compound; space group; theory; bulk elastic modulus [GPa]; measured
LiSbS2; Pnma; r2SCAN+D4; 35; -
BaAl2Te4; P4/nbm; r2SCAN+rVV10; 26; -
Ti7Ta2Sn2C6As2; R-3m; r²SCAN; 176; -
Tl2Sr2TiNb2O10; Ccc2; r²SCAN; 51; -
Na3HI2; Cmcm; r²SCAN; 15; -
ordered RbMg0.5Zn0.5F3; P4/mmm; r²SCAN; 80; -
KMo2(PO4)3; P212121; r2SCAN+U; 96; -
WCd7As16; I222; r2SCAN+rVV10; 51; -
ordered Hg0.75Zn0.25F; P21/c; r2SCAN+rVV10; 54; -
MoN; Pnma; r²SCAN; 350; MoN (hexagonal delta, P63mc): bulk modulus 335 GPa (powder, synchrotron XRD in diamond-anvil cell)
La3TaS7; P63; r²SCAN; 56; -
AgTaMoS4; Cmcm; r2SCAN+rVV10; 79; -